First-principles data

- Mo3TaTi (Fmm2), (010)-oriented surface, thickness t = 4.5 Å: r²SCAN average nearest-neighbor distance 2.509 Å, height difference between the highest and lowest nuclei in the film 2.306 Å, shortest interatomic distance d_min 2.407 Å
- AlYMgGe2 (P3m1): r²SCAN a 4.264 Å, cell length c 6.908 Å
- Au2Nb (P6/mmm), Nb-site Cr, 1 out of 9: GGA-PBEsol (remark: doubtful) substitution energy 1.58 eV
- Cu2SiSSe2 (Cmc21): r²SCAN0 calculated Eg 2.94 eV
- In2Ga2S3Se3 (C2): PET-OMAD-S (machine-learned potential) volume 21.6 Å³ per atom
- BaCu2O2 (I41/amd), Hg substituting for Cu, 1 in 12: r²SCAN calculated energy of the lowest unoccupied state relative to the highest occupied state 0.274 eV
- BiTeCl (P63mc), isolated sheet, 1 monolayer: GGA-PBEsol conduction-band effective mass 0.14 m0
- CoBaO3 (Cmcm), (100)-oriented surface, thickness t = 8.5 Å: HSEsol magnetic moment per atom 0.60 μB per atom
- HC2N3 (Cmc21), neutral Li interstitial, relative to the pure elements, supercell of 72 atoms: MACE-MPA-0 (machine-learned potential) ΔEf -0.80 eV
- KH3Cu2S2O10 (C2/m), Cu-site Au, 1 out of 4: mTASK largest on-site spin moment 0.733 μ_B
- Ir2YO6 (P-31m), (11-20)-oriented surface, thickness t = 7.8 Å: GGA-PBEsol (remark: not the ground state; doubtful) E_vac − EF 5.36 eV
- BaBiBS4 (P-1), In substituting for B, 1 in 6: r²SCAN calculated widest DOS gap near the Fermi level EF 1.948 eV, calculated energy of the lowest unoccupied state relative to the highest occupied state 1.948 eV [experimental value: undoped BaBiBS4 (C2/m): band gap = 2.34 eV (experimental value quoted from Geng et al.)]